[DD-RSH-CAM] SnS2O8 [C2/m, No. 12], under 3 GPa: calculated VBM–CBM gap = 7.17 eV
[PBEsol] Co2FeNiS6 [R3], +1.5% uniaxial strain along [0001]: N(E) within ~0.2 eV of E_F = 0.434 states/eV per atom, E_strained − E_unstrained = 1.009 meV/atom, uniaxial tensile stress (negative in compression) = 1.750 GPa
[r2SCAN] Ag7Ge [Fm-3m, No. 225], biaxially strained by +1% in the (001) plane: volume per atom = 17.4 Å³/atom
[SevenNet-0 (machine-learned potential)] chalcopyrite CuTlTe2: E_form = -0.15 eV/atom; vs experimental value: CuTlTe2 (phase not stated): formation enthalpy -72.6 kJ/mol, or -0.188 eV/atom (298 K, EMF)
[LDA] ZnAl2O4 [Cmcm, No. 63]: calculated minimum direct energy gap = 4.005 eV
[r2SCAN] cubic SnTe: E_form = -0.26 eV/atom; vs experimental value: formation enthalpy -61.2 kJ/mol (NaCl structure (B1), 298 K)
[PBEsol] Ti3Cu2In3 [P-62m, No. 189]: volume per atom = 16.9 Å³/atom
[HSE06] Nb6CrOsRu4 [Immm, No. 71]: E_form = -0.26 eV/atom
[r2SCAN] Hf3Si3N8 [C2, No. 5], under biaxial strain of +1% in the (001) plane, other dimensions fixed: average nearest-neighbor distance = 1.801 Å, shortest Si–neighbor distance in the first coordination shell = 1.698 Å, maximum distance from Si to its first-shell neighbors = 1.867 Å
[r2SCAN] BeHg2SSe2 [P3m1, No. 156] (remark: doubtful): E_form = -0.10 eV/atom
[WC] L12 TiIr3 [Pm-3m], at 2 GPa: volume per atom = 14.1 Å³/atom; vs experimental value: TiIr3 (Pm-3m) at ambient pressure: volume 14.21 Å³/atom (diffraction)
[HSE06] LuBiK2F8 [P4/mmm, No. 123]: calculated VBM–CBM gap = 5.48 eV
[HSE06+BSE] Ag2CdCl4 [C2/m]: 589 nm refractive index with excitonic contributions included = 2.083
[AM05] Ca2TeF2 [P-3m1], -1.5% biaxial strain in the (11-20) plane (remark: doubtful): direction-averaged hole mass m_h (harmonic mean) = 0.608 m_e
[HSE06+D3] C2As4O4Se3 [C2/c, No. 15]: average electron effective mass = 1.67 m_e
[PBEsol] MnFeCo3Ni3 [Cccm, No. 66]: magnetic moment per atom = 1.37 μB/atom